DFT results

Calculations on TaSnZrSe4Te2 (space group Cm) with r2SCAN meta-GGA yield a calculated band-gap energy of 0.00 eV.
Calculations on LaPd3Au2 (space group P6/mmm) with DFT (PBEsol) yield a calculated band-gap energy of 0.00 eV.
With LDA+SOC, we obtain for Ag2TeBr6 (space group R-3) (on the lattice of Ag2TeCl6) a calculated band-gap energy of 1.41 eV.
Calculations on MgAgCl3 (space group R-3) (+3% biaxial strain in the (0001) plane) with r2SCAN0 yield a calculated band-gap energy of 5.74 eV.
With r2SCAN0, we obtain for Al3InSi2O10 (space group Pnn2) (on the lattice of Al3GaSi2O10) a calculated band-gap energy of 7.30 eV.
Calculations on Ga4InMgO8 (space group F-43m) with r2SCAN meta-GGA yield a calculated band-gap energy of 0.00 eV.
With HSE06 hybrid DFT, we obtain for BeK2Rb2AsP (space group R3m) a calculated band-gap energy of 1.47 eV.
With PBEsol+DMFT, we obtain for Rh2Fe2SrBaP4 (space group C222) a calculated band-gap energy of 0.00 eV.
Calculations on Nb4S3Se5 (space group P3m1) with HSE06+D3(BJ) yield a calculated band-gap energy of 0.00 eV.
When unstrained Ga2MnS4 (I-4) is measured, the band gap is 3.75 eV (single crystal, along c, spectroscopic ellipsometry). Calculations on Ga2MnS4 (space group I-4) (-3% biaxial strain in the (001) plane) with r2SCAN meta-GGA yield a calculated band-gap energy of 1.93 eV.
With HSE06 hybrid DFT, we obtain for SrCaNI (space group P-3m1) a calculated band-gap energy of 3.00 eV.
With evGW0@r2SCAN, we obtain for TiNaKF6 (space group P312) (+3% biaxial strain in the (10-10) plane) a calculated band-gap energy of 11.09 eV.
Experimentally, PtLi2O3 (C2/m) has a band gap of 2.3 eV (UV-visible reflectance). With QSGW, we obtain for PtLi2O3 (space group C2/m) a calculated band-gap energy of 4.66 eV.
With DD-r2SCANH, we obtain for AlGaSeS (space group P3m1) (-3% biaxial strain in the (0001) plane) a calculated band-gap energy of 2.50 eV.
Calculations on Cd3BeSe4 (space group I-42m) with evGW@r2SCAN yield a calculated band-gap energy of 2.29 eV.
With evGW@r2SCAN, we obtain for Na5PS (space group P4/mmm) a calculated band-gap energy of 2.16 eV.
Calculations on YLuO4 (space group Cm) with HSE12s yield a calculated band-gap energy of 6.27 eV.
With CAM-B3LYP, we obtain for ZnLiAgTe2 (space group P3m1) a calculated band-gap energy of 3.72 eV.
Calculations on Sn2GaCd (space group P4/mmm) with HSE06 hybrid DFT yield a calculated band-gap energy of 0.00 eV.
Calculations on HfTlS2Cl (space group P2_1/m) (+1.5% uniaxial strain along [010]) with HISS yield a calculated band-gap energy of 2.58 eV.
Calculations on PbAlMn2 (space group I4mm) with r2SCAN+rVV10 yield a calculated band-gap energy of 0.00 eV.
With B1WC, we obtain for CoAsO4 (space group C2/m) (at 2 GPa) a calculated band-gap energy of 3.47 eV.
Calculations on SnHg2SiSb4 (space group I-4) with DFT (PBEsol) yield a calculated band-gap energy of 0.00 eV.
With HSE12, we obtain for La2NSeF (space group C2/m) a calculated band-gap energy of 3.34 eV.